tetragonal Ca₂Sb in I4/mmm
functional: vdW-DF2
atomic volume: 33 Å³ per atom
experiment: Ca2Sb (I4mm): volume 30.04 Å³/atom (diffraction)

monoclinic SiSn in Cm, (001)-plane biaxial strain: +2%
functional: DFT-PBEsol
atomic volume: 21 Å³ per atom

tetragonal Pb₂SnSe₂Te in I4mm, [100] axis strained uniaxially by -0.75%
functional: DFT-PBEsol
strain energy: 0.283 meV/atom
longitudinal stress in uniaxial tension (+) or compression (−): -0.397 GPa

GeSc₂Te₄, freestanding sheet
functional: DFT-PBEsol
electron affinity χ: 4.6 eV

rhombohedral ZnHfO₃ in R3c, strained +4.5% in shear between [112̄0] and [0001]
functional: PBE0@PBE
theoretical bandgap energy: 6.2 eV

Na2O in Fm-3m, +1.6% biaxial strain in the (110) plane
functional: DFT-PBE
atomic volume: 15 Å³ per atom
experiment: unstrained Na2O (Fm-3m): volume 14.25 Å³/atom (diffraction)

AgIn3O2 in R-3m
functional: DFT (LDA)
atomic volume: 20 Å³ per atom

orthorhombic Ge₃Si₅ in Amm2, (100)-plane biaxial strain: +1%
functional: DFT-PBEsol
lowest optical-branch frequency at the BZ center (negative for an imaginary mode): 75.79 cm^-1

orthorhombic MnHg₂Ga₂ in Fmmm, (001)-plane biaxial strain: -3.6%
functional: DFT-PBE
remark: not the ground state
magnetic moment per atom: 0.2 μ_B/atom

monoclinic NbO₂ in C2/m
functional: AM05
theoretical bandgap energy: 0.0 eV
experiment: NbO2 (I41/a): band gap 0.88 eV

HfSi5N8 in R-3m, on the lattice of GeSi5N8
functional: DFT-PBEsol
lowest optical-branch frequency at the BZ center (negative for an imaginary mode): 98.22 cm^-1
average high-frequency dielectric constant: 6.197
n∞ (orientational average): 2.489

4H-ZnS, initial symmetry P63mc, configuration 2
functional: MACE-MPA-0 (machine-learned potential)
ΔE relative to P63mc (form 1): 2.30 meV/atom

AgCuAl3 in P3m1, -1.6% biaxial strain in the (0001) plane
functional: DFT-PBEsol
out-of-plane strain normal to (0001): 1.350 %

rhombohedral HfAlC₂ in R3̄m, (0001)-plane biaxial strain: +1%
functional: DFT-PBE
out-of-plane strain normal to (0001): -0.737 %

trigonal Sn₂TiS₅Se in P3m1
functional: GLLB-SC
harmonic average of the effective mass of holes over crystal directions: 0.591 mₑ

rhombohedral TaNb₃C₃ in R3m, (0001)-plane biaxial strain: +1.5%
functional: MACE-MPA-0 (machine-learned potential)
strain energy: 8.571 meV/atom
avg. in-plane stress (+ = tension): 7.141 GPa

monoclinic Ge₂STe in Cm, +2.4% uniaxial deformation along [100], cell otherwise fixed
functional: rev-vdW-DF2
remark: doubtful
harmonic average of the effective mass of holes over crystal directions: 0.293 mₑ

orthorhombic CoNi₂Si₆ in Immm, -1.5% (001) biaxial strain, out-of-plane dimension fixed
functional: DFT (LDA)
density of states within about 0.2 eV of the Fermi energy: 0.129 states/eV per atom
strain energy: 8.164 meV/atom
avg. in-plane stress (+ = tension): -7.077 GPa

tetragonal LiZnPSe₄ in I4̄, with the lattice vectors of LiZnPS₄
functional: PET-MAD-S 1.6 (machine-learned potential)
lowest optical-branch frequency at the BZ center (negative for an imaginary mode): 64.41 cm^-1

hexagonal Zr₂Fe₃Ga in P6₃/mmc
functional: DFT-PBEsol
unit-cell parameter a: 4.950 Å
length of lattice vector c: 8.055 Å
ρ_calc: 8.153 g/cm³
mean nearest-neighbour (NN) spacing: 2.570 Å
shortest Fe–neighbor distance in the first coordination shell: 2.383 Å
distance from Fe to its farthest first-shell neighbor: 2.894 Å

greenockite (CdS), at 3 gigapascals
functional: DFT-r2SCAN
atomic volume: 24 Å³ per atom
experiment: CdS (P63mc) at ambient pressure: volume 25.12 Å³/atom (diffraction)

rhombohedral RbBe₂BO₃F₂ in R32, [0001] axis strained uniaxially by -2%
functional: HSE06@PBE
theoretical Eg^dir: 8.039 eV
experiment: unstrained RbBe2BO3F2 (R32): optical gap 8.18 eV (UV absorption edge)

orthorhombic WTaAg₂ in Imm2, at 3 gigapascals
functional: DFT-PBEsol
unit-cell parameter a: 3.018 Å
b-axis lattice constant: 4.839 Å
length of lattice vector c: 9.125 Å
ρ_calc: 14.46 g/cm³
mean nearest-neighbour (NN) spacing: 2.663 Å

hexagonal TaAs in P6₃/mmc
functional: SCAN
remark: doubtful: it includes the strain energy of another functional's geometry
energy per atom referenced to the I41md structure: 97.64 meV/atom